Calculated properties

Calculations on Ca3AlAs3 (Pnma) with r2SCAN meta-GGA yield a calculated min. direct gap of 1.09 eV.
With r2SCAN+rVV10, we obtain for C2 K2 O4 (P2$_1$/c) a calculated min. direct gap of 3.11 eV.
Calculations on Ga2SnI8 (C2/m) with HSE06 hybrid DFT yield a calculated min. direct gap of 2.81 eV.
With HSE06 hybrid DFT, we obtain for O8 Pb3 Sr2 (C2/m) a calculated min. direct gap of 2.74 eV, a bandgap calculated with spin–orbit coupling (SOC) of 2.53 eV, a ρ of 7.27 g/cm3 and an E$_{compound}$ − E$_{competing}$ phases of -24 meV per atom.
Calculations on Cu2 Hg1 Se3 Sn1 Te1 (Cm) with HSE06 hybrid DFT yield a calculated min. direct gap of 0.29 eV.
With HSE06 hybrid DFT, we obtain for Cu2 Ga1 In1 Se4 (I$\bar{4}$) a calculated min. direct gap of 1.11 eV, a bandgap calculated with spin–orbit coupling (SOC) of 1.04 eV, a ρ of 5.54 g/cm3 and an E$_{compound}$ − E$_{competing}$ phases of 3 meV per atom.
Calculations on O4 Pr1 Sc1 Sr1 (P2$_1$2$_1$2$_1$) with HSE06 hybrid DFT (remark: 4f levels left out) yield a calculated min. direct gap of 5.65 eV and a bandgap calculated with spin–orbit coupling (SOC) of 5.62 eV.
Calculations on fergusonite LuNbO$_4$ (C2/c) with HSE06 hybrid DFT yield a calculated min. direct gap of 5.32 eV.
Experimentally, In2O3 (Ia-3) has an optical gap of 3.7 eV (roughly, the onset of strong absorption, above a weak onset, at an unstated temperature). Calculations on rh-In$_2$O$_3$ with HSE06 hybrid DFT yield a calculated min. direct gap of 2.80 eV.
With HSEsol, we obtain for As1 Mg1 P1 Sn1 (I2$_1$2$_1$2$_1$) a calculated min. direct gap of 1.71 eV, a bandgap calculated with spin–orbit coupling (SOC) of 1.66 eV, a ρ of 4.02 g/cm3 and an E$_{compound}$ − E$_{competing}$ phases of 10 meV per atom.
With HSE06 hybrid DFT, we obtain for Sr3Ga2N4 (Pnna) a calculated min. direct gap of 2.76 eV and a bandgap calculated with spin–orbit coupling (SOC) of 2.76 eV.
As measured, Sr2WO5 (Pna21) has a band gap of 4.0 eV (powder, UV-vis diffuse reflectance). Calculations on Sr2WO5 (Pnma) with HSE06 hybrid DFT yield a calculated min. direct gap of 4.38 eV.
Calculations on KBiGeS4 (P21/c) with HSE06 hybrid DFT yield a calculated min. direct gap of 2.90 eV and a bandgap calculated with spin–orbit coupling (SOC) of 2.32 eV.
Calculations on Ga2 Mg1 N4 Sn1 (I$\bar{4}$2m) with HSE06 hybrid DFT yield a calculated min. direct gap of 2.44 eV.
In experiments on Na2SiO3 (Cmc21), the density is 2.61 g/cm³ (298 K). With HSEsol, we obtain for Na2SiO3 (Cmc21) a calculated min. direct gap of 6.04 eV, a ρ of 2.69 g/cm3 and an E$_{compound}$ − E$_{competing}$ phases of -47 meV per atom.
With HSE06 hybrid DFT, we obtain for Hf1 O4 Zn2 (P4$_1$22) a calculated min. direct gap of 4.64 eV.